Calculated properties

* TlGa2AsSe6 in P1: r2SCAN+rVV10 volume per atom 27 Å³/atom
* BaAg2Te2 in Pnma: r2SCAN meta-GGA volume per atom 30 Å³/atom
* KH₂BrCl₂ in No. 44: r2SCAN+rVV10 volume per atom 24 Å³/atom
* Sb₃AsO₆ in No. 166: r2SCAN+rVV10 volume per atom 17 Å³/atom
* NbCrP in Pnma: r2SCAN meta-GGA volume per atom 14 Å³/atom
* LiGeCl₃ in No. 161: r2SCAN meta-GGA volume per atom 23 Å³/atom
* Zn₂InO₂(BO₃) in No. 55: r2SCAN meta-GGA volume per atom 11 Å³/atom
* CsBiP₂Se₆ in No. 4: r2SCAN+rVV10 volume per atom 29 Å³/atom
* Tl3PS4 in I-43m: r2SCAN+rVV10 volume per atom 27 Å³/atom [measured: Tl3PS4 (Pnma): volume 26.53 Å³/atom (diffraction)]
* rhodium arsenide (Rh₂As) in No. 225: r2SCAN meta-GGA volume per atom 15 Å³/atom
* potassium indium aluminum telluride (K₂InAlTe₄) in No. 121: r2SCAN+rVV10 volume per atom 33 Å³/atom
* PbUO₂F₆ in No. 148: r2SCAN meta-GGA volume per atom 14 Å³/atom
* sodium barium platinum phosphide (NaBaPt₂P₂) in No. 187: GGA-PBEsol volume per atom 21 Å³/atom
* CuSeCl₇ in No. 1: r2SCAN+rVV10 volume per atom 25 Å³/atom
* Pt2AlTaO8 in Imm2: r2SCAN meta-GGA volume per atom 11 Å³/atom
* Li2MgPdO3 in Pmmm: r2SCAN meta-GGA volume per atom 10 Å³/atom